Measurements on PbZrO3 (Pbam) find a volume of 14.25 Å³/atom (300 K, diffraction). Within PBEsol+U+SOC, cubic lead(II) zirconate is found to have a cell volume per atom of 14.2 A^3/atom. Within MACE-MPA-0 (machine-learned potential), ZnV2Se4 (space group Fd-3m, #227) is found to have a B0 of 67 GPa. Within BLYP, ordered Si0.5Ge0.375Sn0.125 (space group P3m1, #156) is found to have a computed band gap Eg of 0.00 eV. Within PBEsol, GaBNSb (space group R3m, #160) (P = 6 GPa) is found to have a density of states within about 0.2 eV of the Fermi energy of 0.142 states/eV per atom. Within HSE06, LaBi2FeO6 (space group R3, #146) is found to have a maximum spin magnetic moment on a single atom of 4.190 μB. In the lab, unstrained ZrN (Fm-3m) shows a band gap of 0 eV (a metal, no gap). zirconium(III) nitride (space group Fm-3m, #225) (using the NbN cell parameters) was studied in PBEsol, where its computed band gap Eg equals 0.00 eV. Within PBE, HfGe3O8 (space group Cmmm) is found to have an E_form of -2.03 eV atom⁻¹. KSbS2 (space group R-3m, #166) was studied in LDA (remark: doubtful: it includes the strain energy of another functional's geometry), where its E_form equals -0.80 eV atom⁻¹.